Relaxed structures from a DFT study of Ag on Y's site in Y2O3 (Ia-3)

They can include metastable forms and reference structures, such as a clean host or a free molecule. Learned potentials proposed many of the starting structures, and made any amorphous part.

A periodic cell (AgO48Y31, charge -2), relaxed in r2SCAN with forces of up to 0.13 eV/Å left:
80
Lattice="0 0 -10.6087 0 10.6087 0 10.6087 0 0" pbc="T T T"
Y 7.958 7.618 -10.598
Y 2.621 8.302 -10.602
Ag 0.319 0.316 -10.293
O 3.803 1.381 -9.563
O 6.781 3.916 -9.583
O 1.485 6.648 -9.578
O 8.936 9.11 -9.397
O 1.047 3.804 -9.229
O 6.335 6.773 -9.231
O 4.305 9.123 -9.227
O 6.648 1.033 -9.125
O 9.411 1.644 -9.137
O 3.932 4.267 -9.112
O 9.218 6.285 -9.13
O 1.474 9.41 -8.965
Y 5.304 2.641 -8.317
Y 10.566 7.978 -8.321
Y 8.302 0.009 -7.989
Y 2.293 5.304 -7.97
Y 7.607 5.279 -7.976
Y 2.996 10.598 -7.963
Y 10.597 2.647 -7.614
Y 5.321 7.964 -7.62
O 1.38 1.048 -6.807
O 9.22 4.261 -6.786
O 3.927 6.345 -6.812
O 6.681 9.57 -6.789
O 4.266 1.499 -6.678
O 6.344 3.8 -6.683
O 1.027 6.781 -6.695
O 9.57 9.111 -6.652
O 6.798 6.67 -6.355
O 9.122 1.384 -6.305
O 1.498 3.932 -6.343
O 3.824 9.221 -6.35
Y 2.639 2.294 -5.306
Y 7.963 2.991 -5.289
Y 5.299 5.3 -5.311
Y 10.601 5.304 -5.311
Y 2.634 7.608 -5.333
Y 7.961 8.303 -5.308
Y 5.299 10.602 -5.308
Y 10.602 10.604 -5.308
O 6.772 1.379 -4.275
O 3.799 3.928 -4.266
O 9.098 6.666 -4.276
O 1.48 9.219 -4.325
O 1.031 1.486 -3.962
O 9.569 3.822 -3.929
O 4.255 6.8 -3.941
O 6.334 9.1 -3.945
O 3.915 1.028 -3.829
O 6.67 4.256 -3.812
O 1.378 6.336 -3.838
O 9.221 9.55 -3.814
Y 5.278 2.635 -3.003
Y 0.011 7.959 -2.993
Y 7.618 0.013 -2.652
Y 2.99 5.322 -2.647
Y 8.302 5.303 -2.649
Y 2.289 10.567 -2.634
Y 0.008 2.622 -2.308
Y 5.302 7.962 -2.308
O 9.109 1.213 -1.674
O 1.383 4.306 -1.488
O 6.665 6.335 -1.512
O 1.212 8.937 -1.501
O 3.958 9.571 -1.5
O 6.285 1.481 -1.391
O 4.26 3.825 -1.39
O 9.549 6.798 -1.389
O 1.644 1.474 -1.2
O 6.797 9.222 -1.061
O 9.111 3.959 -1.04
O 3.821 6.682 -1.041
Y 7.977 2.29 -0.044
Y 2.646 2.997 -0.013
Y 5.304 5.3 -0.009
Y 10.603 5.303 -0.009
Y 5.302 10.602 -0.007

A periodic cell (AgO48Y31, charge -1, atomic moments summing to 0.9 μB), relaxed in r2SCAN with forces of up to 0.10 eV/Å left:
80
Lattice="0 0 -10.6087 0 10.6087 0 10.6087 0 0" pbc="T T T"
Y 7.939 7.608 -10.598
Y 2.606 8.34 -10.593
O 3.813 1.387 -9.559
O 6.8 3.913 -9.576
O 1.477 6.684 -9.572
O 8.942 9.109 -9.414
O 9.575 1.456 -9.244
O 1.038 3.812 -9.229
O 6.324 6.78 -9.224
O 4.261 9.122 -9.228
O 6.68 1.042 -9.118
O 3.931 4.278 -9.098
O 9.216 6.297 -9.122
O 1.391 9.508 -9.043
Y 5.304 2.651 -8.308
Y 10.563 7.971 -8.313
Y 2.978 0.005 -7.965
Y 2.292 5.315 -7.962
Y 7.603 5.296 -7.962
Y 8.297 10.585 -7.968
Y 0.006 2.634 -7.628
Y 5.301 7.962 -7.613
O 1.378 1.048 -6.797
O 9.225 4.252 -6.801
O 3.914 6.353 -6.795
O 6.668 9.566 -6.784
O 4.259 1.5 -6.682
O 6.342 3.806 -6.679
O 1.025 6.795 -6.684
O 9.565 9.111 -6.645
O 1.484 3.928 -6.353
O 9.118 1.387 -6.35
O 6.789 6.679 -6.344
O 3.799 9.233 -6.345
Y 5.294 0.001 -5.303
Y 10.598 0.002 -5.304
Y 2.642 2.311 -5.307
Y 7.961 2.994 -5.298
Y 5.294 5.306 -5.304
Y 10.598 5.306 -5.304
Y 2.628 7.618 -5.308
Y 7.947 8.302 -5.301
O 6.789 1.379 -4.264
O 3.799 3.933 -4.263
O 9.104 6.685 -4.254
O 1.47 9.225 -4.258
O 1.025 1.502 -3.962
O 9.565 3.817 -3.924
O 4.247 6.805 -3.929
O 6.331 9.112 -3.925
O 3.921 1.047 -3.822
O 6.674 4.26 -3.813
O 1.363 6.359 -3.807
O 9.211 9.563 -3.811
Y 5.29 2.651 -2.994
Y 10.584 7.977 -2.979
Y 2.292 0.026 -2.64
Y 7.612 0 -2.642
Y 2.986 5.317 -2.645
Y 8.297 5.296 -2.646
Y 0.026 2.641 -2.294
Y 5.285 7.961 -2.3
O 9.199 1.103 -1.563
O 1.373 4.314 -1.486
O 6.658 6.335 -1.509
O 3.91 9.571 -1.489
O 6.329 1.49 -1.38
O 4.265 3.831 -1.384
O 9.551 6.8 -1.378
O 1.014 9.157 -1.363
O 1.648 1.503 -1.194
O 9.113 3.928 -1.035
O 3.79 6.699 -1.031
O 6.777 9.225 -1.049
Y 5.295 0.002 0.001
Ag 10.6 0.002 0.001
Y 7.984 2.272 -0.016
Y 2.649 3.005 -0.009
Y 5.295 5.305 0
Y 10.599 5.306 0

A periodic cell (AgO48Y31, charge +2), relaxed in DD-RSH-CAM with forces of up to 0.18 eV/Å left:
80
Lattice="0 0 -10.6087 0 10.6087 0 10.6087 0 0" pbc="T T T"
Ag 0.006 0.007 -10.603
Y 5.311 0.005 -10.602
Y 0.006 5.311 -10.603
Y 5.31 5.31 -10.603
Y 2.771 8.262 -10.566
Y 2.659 2.998 -10.549
O 9.26 9.409 -9.678
O 3.844 1.397 -9.552
O 6.78 3.946 -9.552
O 1.504 6.721 -9.549
O 1.315 9.692 -9.365
O 1.046 3.838 -9.194
O 6.365 6.825 -9.234
O 4.24 9.149 -9.196
O 6.7 1.072 -9.124
O 9.417 1.721 -9.101
O 3.909 4.259 -9.124
O 9.239 6.444 -9.136
Y 0.027 7.996 -8.351
Y 5.312 2.678 -8.278
Y 3.01 0.058 -7.953
Y 7.619 5.337 -7.952
Y 2.319 5.341 -7.941
Y 8.286 10.601 -7.926
Y 5.297 7.959 -7.592
Y 0.084 2.74 -7.504
O 1.395 1.054 -6.762
O 9.246 4.285 -6.775
O 3.925 6.367 -6.779
O 6.697 9.573 -6.793
O 4.253 1.49 -6.684
O 6.371 3.843 -6.686
O 1.046 6.832 -6.698
O 9.559 9.142 -6.729
O 9.135 1.394 -6.401
O 6.785 6.704 -6.358
O 3.808 9.249 -6.351
O 1.519 3.95 -6.315
Y 0.005 0.007 -5.298
Y 5.31 0.006 -5.299
Y 2.679 2.313 -5.274
Y 7.958 3.004 -5.302
Y 0.006 5.311 -5.299
Y 5.31 5.31 -5.299
Y 2.662 7.616 -5.295
Y 7.942 8.308 -5.323
O 9.102 6.671 -4.281
O 6.812 1.372 -4.247
O 3.835 3.917 -4.238
O 1.485 9.226 -4.197
O 1.062 1.48 -3.867
O 9.575 3.79 -3.9
O 4.25 6.778 -3.911
O 6.367 9.132 -3.913
O 3.924 1.049 -3.803
O 6.696 4.255 -3.819
O 1.374 6.336 -3.823
O 9.225 9.566 -3.834
Y 10.538 7.88 -3.092
Y 5.324 2.663 -3.005
Y 2.334 0.019 -2.672
Y 8.301 5.279 -2.656
Y 3.002 5.285 -2.644
Y 7.611 10.564 -2.645
Y 5.308 7.943 -2.318
Y 10.592 2.625 -2.246
O 1.381 4.176 -1.461
O 6.711 6.362 -1.472
O 1.204 8.9 -1.496
O 3.921 9.55 -1.473
O 6.379 1.47 -1.401
O 4.254 3.795 -1.363
O 9.573 6.784 -1.403
O 9.305 0.929 -1.231
O 9.117 3.901 -1.047
O 3.841 6.675 -1.044
O 6.777 9.225 -1.046
O 1.36 1.213 -0.92
Y 7.849 2.359 -0.033
Y 7.96 7.623 -0.047
